Simulation summary

[MACE-MPA-0 (a learned potential that was trained on PBE), at its own relaxed structure and not DFT's] barite (BaSO4): formation energy per atom = -2.18 eV atom⁻¹ [measured: formation enthalpy -1473.2 kJ/mol (298 K)]
[r2SCAN+rVV10] MgAl2O4 spinel in Fd-3m: formation energy per atom = -3.31 eV atom⁻¹ [measured: formation enthalpy -552.8 kcal/mol (spinel, 298 K)]
[PBE0] LuFe2O4 in R-3m: formation energy per atom = -2.37 eV atom⁻¹
[optB86b-vdW] scheelite-type BaWO4: volume per atom = 16.7 Å^3/atom
[HSEsol] Pr2Te4O11 in C2/c: volume per atom = 15.2 Å^3/atom [measured: volume 14.89 Å³/atom (diffraction)]
[SCAN] HoRh2 in Fd-3m: formation energy per atom = -0.85 eV atom⁻¹
[PBEsol] InSb: length of lattice vector a = 6.519 Å [measured: a = 6.479 Å (zincblende)]
[AM05] PbCl2-type ThS2 in Pnma: theoretical bandgap = 0.79 eV